Simulation summary

Calculations on 1T-HfSe₂ in #164 (+1.2% shear strain between [1-100] and [11-20]) with HSE06+D3(BJ) yield a calculated smallest direct gap of 2.148 eV. Experiment gives unstrained HfSe2 (1T, P-3m1) a smallest direct gap of 2.02 eV (reflectivity).
Calculations on Al2NP in Pmn21 (+1% biaxial strain in the (001) plane) with r2SCAN (remark: without LO-TO splitting) yield a highest phonon wavenumber at q = 0 (without LO–TO splitting) of 626 cm-1.
With r2SCAN, we obtain for hexagonal Sr₃BPO₃ in #194 a static εr of 11.9.
With optB86b-vdW, we obtain for monoclinic CuZr₂ in #12 a density of states N(E) averaged over approximately EF ± 0.2 eV of 1.022 states/eV per atom.